compound; space group; case; experiment; functional; remark; ω_max(Γ) [cm⁻¹]
CdSn₄SeTe₄; I4mm, No. 107; -; -; DFT-r2SCAN; without LO-TO splitting; 136
NaBO₂; Cmc2₁, No. 36; uniaxial [010] strain of -1.5%; -; DFT-r2SCAN; without LO-TO splitting; 1468
TiTa₂W₃; Amm2, No. 38; -; -; DFT-PBEsol; without LO-TO splitting; 273
GeS₂; I4̄2d, No. 122; uniaxial [110] strain of -2.4%; -; MACE-MPA-0 (machine-learned potential); without LO-TO splitting; 351
LiRhF₆; R3̄, No. 148; -; -; DFT-r2SCAN; without LO-TO splitting; 638
AuIn2; Fm-3m; +0.75% uniaxial strain along [110]; -; DFT-HSE06; without LO-TO splitting; 118
ZrAuAl; P6₃mc, No. 186; -; -; PET-OMat-S (machine-learned potential); without LO-TO splitting; 300
InN; F-43m; at 2.5 GPa; InN (F-43m): highest zone-centre phonon 457 cm⁻¹ (film, Raman scattering); vdW-DF3-opt2; without LO-TO splitting; 458